RPBE+D3 predicts that GeLi₈O₈Si (Amm2) has a theoretical band gap E_g of 4.75 eV.
DFT-PBEsol gives the (100) surface of Ag2NiSn (P4/nmm) (6.3 Å film) a theoretical band gap E_g of 0.00 eV.
rSCAN predicts that a (001)-oriented surface of scheelite-type BaO₄W (9.7 Å film) has a theoretical band gap E_g of 4.82 eV.
DFT-PBEsol predicts that a (100)-oriented surface of In₂N₆Sc₃Y (C2/m) (4.9 Å film) has a theoretical band gap E_g of 0.00 eV.
PBE0@PBE gives GaInMgO₄ (R3m) a theoretical band gap E_g of 4.35 eV.
DFT-PBE gives 4H-SiC (P63mc) a theoretical band gap E_g of 2.47 eV. Experiment gives it a band gap of 3.26 eV (4H, 300 K).
HSEsol gives a (112̄0)-oriented surface of GeSi₂Sn (P3m1) (6.2 Å film, hydrogen-capped) a theoretical band gap E_g of 2.44 eV.
HSE06+D3(BJ) gives AsAuK₅P (P6₃mc) a theoretical band gap E_g of 1.16 eV.
DFT-PBEsol gives AlGa₂N₆Sc₂Y (Pmm2) a theoretical band gap E_g of 1.02 eV.
r2SCAN+rVV10 gives a two-dimensional crystal of monoclinic InSe (3 layers) a theoretical band gap E_g of 1.71 eV. In experiments on InSe (gamma, layered, R3m), the optical gap is 1.9 eV (few layers, 2 layers, photoluminescence).
hybrid DFT (HSE06) predicts that Al₄Ga₂P₃Sb₃ (Pm) has a theoretical band gap E_g of 1.13 eV.
hybrid DFT (HSE06) predicts that a (110)-oriented surface of chalcopyrite CuInTe₂ (6.5 Å film) has a theoretical band gap E_g of 0.82 eV. As measured, bulk CuInTe2 (I-42d) has a band gap of 1.06 eV.
HSE06@PBE predicts that a sheet of α-PbO (P4/nmm) (4 layers) has a theoretical band gap E_g of 2.26 eV. In experiments on bulk PbO (tetragonal alpha-PbO (litharge), P4/nmm), the band gap is 1.8 eV (single crystal, reflectivity).
r2SCAN+rVV10 predicts that AgBiCl₂O (Cmcm) has a theoretical band gap E_g of 1.58 eV.
revTPSS gives a two-dimensional crystal of AsBiSeTe₂ a theoretical band gap E_g of 0.74 eV.
HSE06@PBE predicts that the (11-20) surface of alpha-GeTe (R3m) (8.4 Å film) has a theoretical band gap E_g of 1.08 eV. In experiments on bulk GeTe (R3m), the optical gap is 0.5 eV.
LAK predicts that AlInN₃Sc (Imm2) has a theoretical band gap E_g of 2.66 eV.
HSE06@PBE predicts that TlBS3 (P21/c) has a theoretical band gap E_g of 2.54 eV.
hybrid DFT (HSE06) gives a (112̄0)-oriented surface of trigonal Ge₂Sr (8.2 Å film) a theoretical band gap E_g of 0.00 eV.
HSE06@PBE predicts that a sheet of In2Al3GaSe4S2 has a theoretical band gap E_g of 2.68 eV.
DFT-PBE predicts that Sc2TaNbO8 (P2) has a theoretical band gap E_g of 3.75 eV.
DFT (r2SCAN) predicts that a (110)-oriented surface of CoNiPd₂ (Pmmm) (8.5 Å film) has a theoretical band gap E_g of 0.00 eV.
DFT (LDA) gives Se₁₀Sn₃Zr₂ (C2/m) a theoretical band gap E_g of 0.00 eV.
hybrid DFT (HSE06) predicts that O₈Si₂TiZr (P1) has a theoretical band gap E_g of 5.97 eV.
DFT-PBEsol gives the (001) surface of Ta2MoSi6 (C222) (6.5 Å film) a theoretical band gap E_g of 0.00 eV.
RPBE predicts that the (100) surface of ZrCuSi2 (P4/nmm) (5.5 Å film) has a theoretical band gap E_g of 0.00 eV.
HSE06@PBE gives a (100)-oriented surface of Si₂Sn (I4̄m2) (6.2 Å film, hydrogen-capped) a theoretical band gap E_g of 1.63 eV.
revTPSS gives a (100)-oriented surface of NbO₅Ta (Pmn2₁) (3.8 Å film) a theoretical band gap E_g of 2.91 eV.
HSE06@PBE gives a (112̄0)-oriented surface of La₂O₂Se (P3̄m1) (4.0 Å film) a theoretical band gap E_g of 3.53 eV.
HSE06+D3(BJ) predicts that Sb4S3Te3 (C2/m) has a theoretical band gap E_g of 0.65 eV.
DFT (LDA) predicts that VF2 (P42/mnm) has a theoretical band gap E_g of 0.36 eV.
optB86b-vdW predicts that a (001)-oriented surface of cubic Si₂Sr (4.9 Å film) has a theoretical band gap E_g of 0.00 eV. In experiments on bulk Si2Sr (P4332), the band gap is 0.04 eV (polycrystal, electrical transport).